DFT results

Task: estimate the DFT-HSE06 result for Fe5Al3 in Cmmm (-0.75% [001] uniaxial strain).
Answer: theoretical VBM–CBM gap 0.0 eV

Task: estimate the DFT-PBEsol result for Sr2CaIrSe6 in P21/c.
Answer: min. optical phonon freq. at Γ (imag. as negative) -78.61 1/cm

Q: What does HSE06+D3 give for C14H12Cl6Si2 in P-1 (at 1.5 GPa)?
A: The average volume per atom is 12 Å3/atom.
Experimentally, C14H12Cl6Si2 (P-1) at ambient pressure has a volume of 13.78 Å³/atom (293 K, diffraction).

Q: What does DFT-PBEsol give for Ti6SiC2 in P-6?
A: The formation energy from the elements is -0.6 eV atom⁻¹.

Task: estimate the DFT-PBEsol result for LaZnSi2 in P21/m (+0.75% uniaxial strain along [100]).
Answer: electronic DOS in a window of about ±0.2 eV centered on the Fermi energy 0.361 states/eV per atom, E(ε) − E(0) 0.338 meV/atom and applied uniaxial stress (σ > 0 for tension) 0.644 GPa

Task: estimate the DFT-r2SCAN result for Sc4AuCu2Zn in R-3m.
Answer: second-order elastic constant C33 169.5 GPa, second-order elastic constant C44 39.74 GPa, Voigt-Reuss-Hill Poisson ratio ν_VRH 0.303, longitudinal wave speed c_L in a polycrystal 4.857 km s⁻¹, transverse sound velocity v_t of the polycrystalline aggregate 2.582 km s⁻¹ and Debye characteristic temperature from elastic data 327.8 K

Task: estimate the DFT-PBEsol result for wurtzite-stannite Cu2CdGeS4 in Pmn21 (+1.6% [001] uniaxial strain).
Answer: conduction-band effective mass 0.09 m₀

Task: estimate the HSE12 result for Mg4CdHgZn2Se8 in Pm.
Answer: theoretical VBM–CBM gap 2.2 eV

Q: What does WC give for Au4Ga3P3 in P3m1?
A: The electronic DOS in a window of about ±0.2 eV centered on the Fermi energy is 0.334 states/eV per atom.

Task: estimate the DD-r2SCANH result for Rb2NaNF6 in Fm-3m.
Answer: theoretical VBM–CBM gap 6.3 eV

Q: What does TM give for Ag3NbSe2Te2 in Fmm2 (in the unit cell of K3NbSe2Te2)?
A: The hole effective mass m_h* harmonically averaged over directions is 0.761 m₀.

Task: estimate the DFT-PBEsol result for HfZrTiSiS8 in I-4 (remark: doubtful).
Answer: conduction-band effective mass 1.79 m₀